trigonal GaCmTeO6 [P-31c] / r²SCAN / calculated band-gap energy: 3.1 eV
monoclinic Sr2PdIrO6 [C2/m] / HSE06 / calculated band-gap energy: 1.7 eV
hexagonal tungsten disulfide [P-6m2] / HSE06 / calculated band-gap energy: 1.7 eV; vs observed: WS2 (P-6m2): optical gap = 2.02 eV (film, 1 layer, photoluminescence band centre)
monoclinic C12H12N2O4S2 [C2/c] / HSE06 / calculated band-gap energy: 3.4 eV
trigonal MnNpTiO6 [P-31c] / HSE06 / calculated band-gap energy: 2.6 eV
TaNb2Te4Se2 [P3m1] / HSE06 / calculated band-gap energy: 0.0 eV
monoclinic Rb2(PF6)Cl [C2/m] / HSE06 / calculated band-gap energy: 6.4 eV
tetragonal Fe2PtGe [P4/mmm] / HSE06 / calculated band-gap energy: 0.0 eV
C30H40CoN6 [P-1] / HSE06 / calculated band-gap energy: 3.8 eV
orthorhombic RhPd3As2 [Ibam] / r²SCAN / calculated band-gap energy: 0.0 eV
rhombohedral Li2Ga3SbO8 [R-3m] / HSE06 / calculated band-gap energy: 4.7 eV
rhombohedral CaCu3MnRu3O12 [R-3] / HSE06 / calculated band-gap energy: 0.3 eV
monoclinic SrHCl3 [P2_1/c] / HSE06 / calculated band-gap energy: 6.9 eV
monoclinic CuUCl6 [Cm] / HSE06 / calculated band-gap energy: 2.5 eV
orthorhombic ordered Rb0.5Li0.5AgCl2 [I222] / HSE06 / calculated band-gap energy: 2.9 eV
tetragonal CaSnTe2 [P4/mmm] / HSE06 / calculated band-gap energy: 0.5 eV